Experimentally, unstrained CdSnO3 (Pnma) has a band gap of 3.0 eV (powder). At the GGA-PBEsol level, CdSnO3 (cadmium metastannate) [R32] (on the lattice of ZnSnO3) shows a theoretical band gap of 0.92 eV.

In the lab, KCl (Fm-3m) shows a volume of 31.08 Å³/atom (298 K, diffraction). At the r²SCAN level, rock-salt KCl [Fm-3m] shows a volume of 31.0 Å³/atom.

According to GW (G₀W₀@PBE), ordered Ge0.5Si0.5O2 [Cmmm] (-1.5% biaxial strain in the (001) plane) has a theoretical smallest direct gap of 5.816 eV.

Experimentally, GeSe (Pnma) has a volume of 22.57 Å³/atom (diffraction). At the PET-OMat-S (machine-learned potential) level, rocksalt germanium monoselenide [Fm-3m] shows a volume of 22.8 Å³/atom.

According to GLLB-SC, WMoSe4 [P-6m2] (+2% biaxial strain in the (0001) plane) has an electron effective mass of 0.68 m_e.

At the MACE-MPA-0 (machine-learned potential) level, HfMoN2 [P4/mmm] shows a formation energy of -1.03 eV/atom.

According to GGA-PBE, GeSi2O6 [C2] (+1.5% uniaxial strain along [010]) has a theoretical band gap of 4.55 eV.

When Fe0.5Ni0.5 (alloy, Fm-3m) is measured, the ordered moment is 2.6 μB (for Fe, neutron diffraction and magnetometry). According to revTPSS, NiFe [C2/m] has a density of states within about 0.2 eV of the Fermi level of 0.817 states/eV per atom, a mean Fermi velocity of 3.236 10⁵ m/s, a spin polarisation near the Fermi level of -61.67 % and a largest spin moment on one atom of 2.688 μB.

In the lab, GaP (F-43m) shows a volume of 20.24 Å³/atom (diffraction). According to LDA, wurtzite gallium(III) phosphide has a volume of 19.6 Å³/atom.

At the MACE-MPA-0+D3(BJ) (machine-learned potential) level, Hf3Zr2Se10 [P-3m1] (+1% biaxial strain in the (0001) plane, other dimensions held) shows a lowest optical phonon at the zone centre (negative if imaginary) of 12.04 cm⁻¹.

At the GGA-PBE level, ordered In0.5Al0.5Sb [P3m1] (remark: doubtful: the gap is so narrow that the bands may be inverted) shows a hole mass (harmonic mean over directions) of 0.056 m_e.

At the PBE+D3(BJ) level, ordered In0.75Ga0.25Te0.25Se0.75 [P3m1] (-1.2% biaxial strain in the (0001) plane) shows a strain normal to the (0001) plane of 0.853 %.

At the PET-MAD-S 1.6 (machine-learned potential) level, K2Cd3Ga3 [R3m] shows a lowest optical phonon at the zone centre (negative if imaginary) of 19.45 cm⁻¹.

According to LDA, ScTiN2 [Pmmn] (-2% uniaxial strain along [010]) has a theoretical band gap of 0.00 eV.

According to PET-OMat-S+D3(BJ) (machine-learned potential), ordered Ba0.5Ca0.5TiO3 [Amm2] has a volume of 12.4 Å³/atom.

According to rev-vdW-DF2, Fe3SSe2 [P4/nmm] (-0.8% biaxial strain in the (001) plane) has a strain normal to the (001) plane of 0.870 %.

According to HSE06@PBE, calcite-type indium orthoborate [R-3c] (-4.5% biaxial strain in the (10-10) plane) has a theoretical smallest direct gap of 5.439 eV.

At the GGA-PBEsol level, RhCo7 [C2/m] (-2% uniaxial strain along [001]) shows a longest distance from Co to its first shell of neighbours of 2.616 Å and a mean transverse strain of 0.616 %.

At the WC level, NbZrO4 [P-4m2] shows a density of states within about 0.2 eV of the Fermi level of 0.626 states/eV per atom.

According to PBE+D3(BJ), ordered AlTe0.25Se0.625S0.125 [Pm] (+4.5% uniaxial strain along [100]) has a volume of 26.4 Å³/atom.

Experimentally, MoB (I41/amd) has a = 3.105 Å (MoB type, tetragonal) and a density of 8.8 g/cm³ (α). At the LDA level, MoB [I41/amd] shows a lattice constant a of 3.089 Å, a lattice constant c of 16.83 Å, a density of 8.829 g/cm³, a mean distance to the nearest neighbour of 2.072 Å, a shortest distance from B to its first shell of neighbours of 1.849 Å and a longest distance from B to its first shell of neighbours of 1.849 Å.

In the lab, unstrained CdF2 (Fm-3m) shows a smallest direct gap of 8.7 eV. At the GW (G₀W₀@LDA) level, fluorite cadmium(II) fluoride [Fm-3m] (+2.4% biaxial strain in the (111) plane, other dimensions held) shows a theoretical smallest direct gap of 6.071 eV.

At the MACE-MPA-0 (machine-learned potential) level, HfZrRuN3 [P-3m1] shows a lowest optical phonon at the zone centre (negative if imaginary) of -305.8 cm⁻¹.

At the GGA-PBEsol level, ordered CaZr0.5Ti0.5O3 [P4/mmm] shows a volume of 12.5 Å³/atom.